WZ indium phosphide by PBE+D4 => calculated energy gap 0.6 eV [measured: InP (P63mc): band gap 1.42 eV (nanostructure, 300 K, photoluminescence)]
B₂C₂Gd (space group No. 127) by PBE+U => ΔH_f -0.4 eV atom⁻¹
LaAlO3 (space group P3m1) by DFT-LDA => calculated minimum vertical band gap 2.620 eV [measured: LaAlO3 (R-3c): band gap 5.6 eV (single crystal, optical measurement)]
Mo₂S₈VW (space group No. 25), under biaxial strain of -1.5% in the (100) plane by GFN1-xTB (tight binding) => calculated energy gap 0.0 eV